Computed values

| compound | space group | system | functional | shear elastic modulus [GPa] | elastic modulus [GPa] | measured |
|---|---|---|---|---|---|---|
| CeMgF<sub>6</sub> | P4<sub>2</sub>/m | - | r²SCAN+U | 37.4 | 95 | - |
| Si<sub>6</sub>C<sub>8</sub>N<sub>3</sub>F<sub>15</sub> | P-3 | - | r²SCAN+rVV10 | 33 | 83 | - |
| Heusler Ni<sub>2</sub>NbGa | - | - | DFT (r2SCAN) | 49 | 136 | - |
| LiAg2Al | Fm-3m | - | DFT (r2SCAN) | 37 | 96 | - |
| YCoTe | F-43m | - | DFT (r2SCAN) | 58 | 147 | - |
| rutile-type WO<sub>2</sub> | - | spin polarization neglected | DFT-PBE | 152 | 389 | - |
| Y<sub>2</sub>ReIr<sub>3</sub>B<sub>4</sub> | C2 | - | DFT-PBE | 48.1 | 133 | - |
| Ti2SnSb | P-6m2 | - | DFT (r2SCAN) | 47 | 121 | - |
| YFeSi | P4/nmm | spin polarization neglected | DFT (r2SCAN) | 64 | 158 | - |
| LiIrB | Fddd | - | DFT-PBE | 54 | 145 | - |
| CsCl-type FeSi | - | - | DFT-PBE | 110.5 | 287 | FeSi (P213): shear modulus 116.5 GPa (ultrasonic interferometry with synchrotron X-rays), Young's modulus 312 GPa (polycrystal, 273 K, flexural resonance) |
| GaNbO<sub>4</sub> | C2/m | - | DFT (r2SCAN) | 67.3 | 180 | - |